DFT results

Compound & Space group & Case & Theory & Mean atomic volume [Å3/atom] & expt. \\
\hline
zinc-blende AlP & F-43m & -2% biaxial strain in the (001) plane & GFN1-xTB (tight binding) & 21.1 & - \\
Na2O & Fm-3m & at 2.5 GPa & rev-vdW-DF2 & 13.5 & Na2O (Fm-3m) at ambient pressure: volume 14.25 Å³/atom (diffraction) \\
CuAu-ordered Ga2AsP & P-4m2 & - & DFT (LDA) & 21.2 & - \\
NaSbF$_{6}$ (sodium hexafluoroantimonate(V)) & Fm$\bar{3}$m & under an applied pressure of 2.5 GPa & DFT-PBEsol & 17.0 & NaSbF6 (Fm-3m) at ambient pressure: volume 17.13 Å³/atom (diffraction) \\